r2SCAN+rVV10 predicts that ScSeBr (Pmmn) (temperature: 300) has a r2SCAN BTE lattice thermal conductivity along c at 300 K of 0.72 W m⁻¹ K⁻¹.
r2SCAN+rVV10 gives PdAsSe (Pbcn) (temperature: 300) a r2SCAN BTE lattice thermal conductivity along c at 300 K of 17.79 W m⁻¹ K⁻¹.
r2SCAN meta-GGA predicts that AgCuSiTe3 (Cc) (temperature: 300) has a r2SCAN BTE lattice thermal conductivity along c at 300 K of 1.70 W m⁻¹ K⁻¹.
r2SCAN meta-GGA predicts that Sc2HfO5 (C2/c) (temperature: 300) has a r2SCAN BTE lattice thermal conductivity along c at 300 K of 9.52 W m⁻¹ K⁻¹.
r2SCAN+rVV10 predicts that CuAu-ordered InAlAs2 (P-4m2) (temperature: 300) has a r2SCAN BTE lattice thermal conductivity along c at 300 K of 20.08 W m⁻¹ K⁻¹.
r2SCAN meta-GGA gives α-lithium aluminum oxide (temperature: 300) a r2SCAN BTE lattice thermal conductivity along c at 300 K of 10.85 W m⁻¹ K⁻¹. Experiment gives LiAlO2 (P41212) a thermal conductivity of 13.5 W/(m K) (300 K, experimental value quoted from Ortiz et al.).
r2SCAN meta-GGA predicts that Cu3TaTe3Se (R3m) (temperature: 300) has a r2SCAN BTE lattice thermal conductivity along c at 300 K of 4.22 W m⁻¹ K⁻¹.
r2SCAN+rVV10 gives chalcopyrite MgSiAs2 (I-42d) (temperature: 300) a r2SCAN BTE lattice thermal conductivity along c at 300 K of 19.88 W m⁻¹ K⁻¹.
r2SCAN meta-GGA predicts that AlMoO4 (C2/m) (temperature: 300) has a r2SCAN BTE lattice thermal conductivity along c at 300 K of 22.40 W m⁻¹ K⁻¹.
r2SCAN meta-GGA predicts that Cs2Zn3Te4 (Ibam) (temperature: 300) has a r2SCAN BTE lattice thermal conductivity along c at 300 K of 0.50 W m⁻¹ K⁻¹.
r2SCAN meta-GGA gives Cu4TiSe4 (P-43m) (temperature: 300) a r2SCAN BTE lattice thermal conductivity along c at 300 K of 3.30 W m⁻¹ K⁻¹.
r2SCAN meta-GGA gives Zn3NF3 (Pm-3m) (temperature: 300) a r2SCAN BTE lattice thermal conductivity along c at 300 K of 5.76 W m⁻¹ K⁻¹.
r2SCAN+rVV10 gives CuCdAuSiTe4 (I-4) (temperature: 300) a r2SCAN BTE lattice thermal conductivity along c at 300 K of 0.36 W m⁻¹ K⁻¹.
r2SCAN meta-GGA predicts that K10Zn4Ge4Se3S14 (I-4m2) (temperature: 300) has a r2SCAN BTE lattice thermal conductivity along c at 300 K of 0.39 W m⁻¹ K⁻¹.
r2SCAN meta-GGA gives Cs2SnGe (P-42c) (temperature: 300) a r2SCAN BTE lattice thermal conductivity along c at 300 K of 0.27 W m⁻¹ K⁻¹.
r2SCAN meta-GGA predicts that SrCaZn2O4 (P21/c) (temperature: 300) has a r2SCAN BTE lattice thermal conductivity along c at 300 K of 2.53 W m⁻¹ K⁻¹.
r2SCAN+rVV10 predicts that Au2SbAsTe2 (P21/c) (temperature: 300) has a r2SCAN BTE lattice thermal conductivity along c at 300 K of 3.30 W m⁻¹ K⁻¹.
r2SCAN+rVV10 predicts that AlIrSe3 (R3m) (temperature: 300) has a r2SCAN BTE lattice thermal conductivity along c at 300 K of 2.68 W m⁻¹ K⁻¹.
r2SCAN meta-GGA gives SmPaO4 (P4/mmm) (temperature: 300) a r2SCAN BTE lattice thermal conductivity along c at 300 K of 7.71 W m⁻¹ K⁻¹.
r2SCAN+rVV10 gives Cs5InPb8 (R-3m) (temperature: 300) a r2SCAN BTE lattice thermal conductivity along c at 300 K of 0.19 W m⁻¹ K⁻¹.
r2SCAN+rVV10 gives Hg2CdZnS4 (I-42m) (temperature: 300) a r2SCAN BTE lattice thermal conductivity along c at 300 K of 0.68 W m⁻¹ K⁻¹.
r2SCAN+rVV10 gives Be3TeSe2 (Cc) (temperature: 300, grain: 20) a r2SCAN BTE lattice thermal conductivity along c at 300 K of 44.27 W m⁻¹ K⁻¹.
r2SCAN+rVV10 gives MgZnAsI (P-3m1) (temperature: 300) a r2SCAN BTE lattice thermal conductivity along c at 300 K of 0.66 W m⁻¹ K⁻¹.
r2SCAN meta-GGA predicts that BaSnS3 (Pnma) (temperature: 300) has a r2SCAN BTE lattice thermal conductivity along c at 300 K of 2.07 W m⁻¹ K⁻¹.